Calculated properties

DFT (LDA) run on AlIn2As2Sb [No. 44], [001] axis strained uniaxially by -1% finished: cell length a = 4.288 Å, unit-cell edge length b = 4.314 Å, unit-cell edge length c = 17.95 Å, density = 5.285 g/cm3, mean NN distance = 2.577 Å, minimum distance from As to its nearest neighbors = 2.497 Å
DFT-PBE run on TaTlO4 [No. 36], (001) biaxial strain, ε = -1.6% finished: cell length a = 3.694 Å, unit-cell edge length b = 16.14 Å, unit-cell edge length c = 5.622 Å, density = 8.901 g/cm3, mean NN distance = 2.029 Å, minimum distance from Tl to its nearest neighbors = 2.265 Å
DFT-PBEsol run on SnSiGe2 [R3m] finished: cell length a = 4.117 Å, unit-cell edge length c = 40.50 Å, density = 4.895 g/cm3, mean NN distance = 2.476 Å, minimum distance from Ge to its nearest neighbors = 2.389 Å, maximum first-shell bond length around germanium = 2.648 Å
DFT-PBEsol run on PbZrBa2O6 [No. 123], [110] axis strained uniaxially by -1% finished: cell length a = 4.228 Å, unit-cell edge length c = 8.456 Å, density = 7.351 g/cm3, mean NN distance = 2.270 Å, minimum distance from O to its nearest neighbors = 2.065 Å, maximum first-shell bond length around oxygen = 2.164 Å
DFT-PBEsol run on Hg2CdTe3 [No. 44] finished: cell length a = 4.611 Å, unit-cell edge length b = 13.81 Å, unit-cell edge length c = 6.498 Å, density = 7.195 g/cm3, mean NN distance = 2.816 Å, minimum distance from Te to its nearest neighbors = 2.813 Å
PBE+U run on Ba3Fe2Si4O14 [C2] finished: cell length a = 14.84 Å, unit-cell edge length b = 8.125 Å, unit-cell edge length c = 5.293 Å, lattice angle β of the conventional cell = 92.00 degrees
DFT-r2SCAN run on palladium finished: cell length a = 3.908 Å, density = 11.84 g/cm3, mean NN distance = 2.764 Å, minimum distance from Pd to its nearest neighbors = 2.764 Å, maximum first-shell bond length around palladium = 2.764 Å; vs experiment: a = 3.888 Å (fcc), density = 12 g/cm³ (at STP)
DFT-PBEsol run on ordered PdNiSi0.5Ge1.5 [No. 6], (001) biaxial strain, ε = +3% finished: cell length a = 5.666 Å, unit-cell edge length b = 3.579 Å, unit-cell edge length c = 5.725 Å, density = 8.242 g/cm3, mean NN distance = 2.376 Å, minimum distance from Pd to its nearest neighbors = 2.447 Å
DFT-PBE run on GaInAsSb [R3m] finished: cell length a = 4.388 Å, unit-cell edge length c = 21.47 Å, density = 5.305 g/cm3, mean NN distance = 2.590 Å
DFT-PBEsol run on ordered W0.75Mo0.25Si2 [No. 12], [010] axis strained uniaxially by -1.5% finished: cell length a = 12.43 Å, unit-cell edge length b = 3.152 Å, unit-cell edge length c = 8.469 Å, density = 9.117 g/cm3, mean NN distance = 2.593 Å, minimum distance from Si to its nearest neighbors = 2.588 Å
DFT-PBE run on layered hexagonal aluminum nitride [No. 194], [0001] axis strained uniaxially by +2.4% finished: cell length a = 3.294 Å, unit-cell edge length c = 4.288 Å, density = 3.380 g/cm3, mean NN distance = 1.902 Å, minimum distance from N to its nearest neighbors = 1.902 Å, maximum first-shell bond length around nitrogen = 2.144 Å; vs experiment: unstrained AlN (wurtzite, P63mc): density = 3.2 g/cm³ (technical-grade ceramic, approximate guide value)
DFT-PBE run on InFeSm4 [No. 216] finished: cell length a = 13.72 Å
DFT-PBEsol run on GeTeSe4 [No. 65], at 1.5 GPa finished: cell length a = 8.810 Å, unit-cell edge length b = 9.036 Å, unit-cell edge length c = 3.852 Å, density = 5.590 g/cm3, mean NN distance = 2.585 Å
DFT-PBEsol run on Cu3Ba2YO7 [No. 47] finished: cell length a = 3.805 Å, unit-cell edge length b = 3.871 Å, unit-cell edge length c = 11.54 Å, density = 6.507 g/cm3, mean NN distance = 2.074 Å, minimum distance from Ba to its nearest neighbors = 2.725 Å; vs experiment: a = 3.82, b = 3.885, c = 11.676 Å (diffraction, on the paper's own axes), density = 6370 kg/m³ (polycrystal, 298 K)
r2SCAN+rVV10 run on Sn2Ge2SeTe3 [Pm], +1% biaxial strain in the (001) plane (remark: doubtful: two programs disagree under rev-vdW-DF2) finished: cell length a = 4.734 Å
DFT-PBE run on ordered PdGe0.5Si0.5 [No. 31] finished: cell length a = 3.468 Å, unit-cell edge length b = 5.817 Å, unit-cell edge length c = 6.272 Å, density = 8.229 g/cm3, mean NN distance = 2.495 Å, minimum distance from Si to its nearest neighbors = 2.453 Å
DFT-PBEsol run on Ag2LaLi [No. 123], [110] axis strained uniaxially by -1.6% finished: cell length a = 5.178 Å, unit-cell edge length c = 3.324 Å, density = 6.739 g/cm3, mean NN distance = 3.077 Å, minimum distance from La to its nearest neighbors = 3.077 Å, maximum first-shell bond length around lanthanum = 3.709 Å
PBE+U run on MnCd2GeO5 [No. 129] finished: cell length a = 6.939 Å, unit-cell edge length c = 5.141 Å
DFT-r2SCAN run on ordered GaP0.25As0.75 [No. 8] finished: cell length a = 14.73 Å, unit-cell edge length b = 3.956 Å, unit-cell edge length c = 6.848 Å, density = 5.024 g/cm3, mean NN distance = 2.410 Å, lattice angle β of the conventional cell = 117.7 degrees
DFT-PBEsol run on Fe2VTi [No. 123], (001) biaxial strain, ε = +2% finished: cell length a = 2.922 Å, unit-cell edge length c = 5.680 Å, density = 7.208 g/cm3, mean NN distance = 2.493 Å, minimum distance from Fe to its nearest neighbors = 2.478 Å, maximum first-shell bond length around iron = 2.944 Å
DFT-PBE run on SnCu3 [No. 59] finished: cell length a = 4.335 Å, unit-cell edge length b = 5.496 Å, unit-cell edge length c = 4.914 Å, density = 8.775 g/cm3, mean NN distance = 2.642 Å, minimum distance from Sn to its nearest neighbors = 2.744 Å; vs experiment: a = 4.32, b = 5.49, c = 4.74 Å (diffraction, on the paper's own axes), density = 8.9 g/cm³ (orthorhombic Cu3Ti type)
DFT-PBEsol run on ordered PbHf0.5Ti0.5O3 [No. 25], (001) biaxial strain, ε = +2.4% finished: cell length a = 4.115 Å, unit-cell edge length b = 8.127 Å, unit-cell edge length c = 4.100 Å, density = 8.923 g/cm3, mean NN distance = 2.053 Å, minimum distance from Hf to its nearest neighbors = 1.984 Å
PBE+D3(BJ) run on SnVS4 [No. 156], (0001) biaxial strain, ε = -2.25% finished: cell length a = 3.392 Å, unit-cell edge length c = 11.57 Å, density = 4.290 g/cm3, mean NN distance = 2.450 Å, minimum distance from S to its nearest neighbors = 2.386 Å, maximum first-shell bond length around sulfur = 2.513 Å
DFT-PBEsol run on cubic hafnium pyrovanadate [No. 205], (111) biaxial strain, ε = +2.4% finished: cell length a = 8.939 Å, density = 3.655 g/cm3, mean NN distance = 1.740 Å, minimum distance from V to its nearest neighbors = 1.693 Å, maximum first-shell bond length around vanadium = 1.763 Å, ε⊥ (normal to the (111) plane) = -2.485 %; vs experiment: unstrained HfV2O7 (Pa-3): a = 8.753 Å (diffraction)